wurtzite indium mononitride in P63mc, +1% (0001) biaxial strain by PBE+D3 -> lowest Γ-point phonon frequency excluding acoustic modes (imaginary reported as negative) 79.64 cm⁻¹
galena (PbS) in Fm-3m, +2.4% uniaxial strain along [001] by DFT-PBEsol -> lowest Γ-point phonon frequency excluding acoustic modes (imaginary reported as negative) -30.97 cm⁻¹
ilmenite sodium metaantimonate in R-3, +2.4% biaxial strain parallel to (0001), zero out-of-plane strain by DFT-PBE -> lowest Γ-point phonon frequency excluding acoustic modes (imaginary reported as negative) 140.0 cm⁻¹, mean electronic dielectric constant ε_∞ 3.411, zero-frequency electronic refractive index (directional average) 1.847, birefringence Δn (n_e − n_o) -0.275; vs lab value: unstrained NaSbO3 (R-3): refractive index = 1.75 (powder, commercial grade, about 95% pure), size of the birefringence = 0.21 (at 589 nm, optically negative, rotary compensator)
WC-type molybdenum monophosphide, +3.38% shear, axes [1-100] and [11-20] by DFT-PBE -> lowest Γ-point phonon frequency excluding acoustic modes (imaginary reported as negative) 392.5 cm⁻¹
CuPt-ordered InGaSb2 in R3m, -0.8% biaxial strain in the (0001) plane by PBE+D3(BJ) -> lowest Γ-point phonon frequency excluding acoustic modes (imaginary reported as negative) 51.56 cm⁻¹
ordered CsPbCl1.5Br1.5 in Pmm2 by SevenNet-l3i5 (machine-learned potential) -> lowest Γ-point phonon frequency excluding acoustic modes (imaginary reported as negative) -30.08 cm⁻¹
In2TeS in Ima2 by PET-OMat-S (machine-learned potential) -> lowest Γ-point phonon frequency excluding acoustic modes (imaginary reported as negative) -33.27 cm⁻¹
B4Ge in R-3m by MACE-MPA-0 (machine-learned potential) -> lowest Γ-point phonon frequency excluding acoustic modes (imaginary reported as negative) -105.0 cm⁻¹
BaAlSiH in P3m1, +1% biaxial strain in the (0001) plane by DFT-PBE -> lowest Γ-point phonon frequency excluding acoustic modes (imaginary reported as negative) 136.1 cm⁻¹
Mg3CdZn2O6 in Cm by MACE-MPA-0 (machine-learned potential) -> lowest Γ-point phonon frequency excluding acoustic modes (imaginary reported as negative) 63.08 cm⁻¹
Na2ReCl6 in Fm-3m by PET-OMat-S (machine-learned potential) -> lowest Γ-point phonon frequency excluding acoustic modes (imaginary reported as negative) -76.50 cm⁻¹
ordered ZnS0.2Te0.8 in R3m by PET-MAD-S 1.6 (machine-learned potential) -> lowest Γ-point phonon frequency excluding acoustic modes (imaginary reported as negative) 32.70 cm⁻¹
ScSn2VO6 in P4/mmm by PET-OMat-S (machine-learned potential) -> lowest Γ-point phonon frequency excluding acoustic modes (imaginary reported as negative) -400.8 cm⁻¹
ordered Zn0.25Cd0.75Te in P-43m, -1.2% uniaxial strain parallel to [110] by DFT-PBE -> lowest Γ-point phonon frequency excluding acoustic modes (imaginary reported as negative) -64.43 cm⁻¹
MgSnCS in R3m by PET-MAD-S 1.6 (machine-learned potential) -> lowest Γ-point phonon frequency excluding acoustic modes (imaginary reported as negative) 102.7 cm⁻¹
ordered Ga0.5Al0.5As0.5Sb0.5 in R3m, +2% (0001) biaxial strain by PET-OMat-S (machine-learned potential) -> lowest Γ-point phonon frequency excluding acoustic modes (imaginary reported as negative) 53.71 cm⁻¹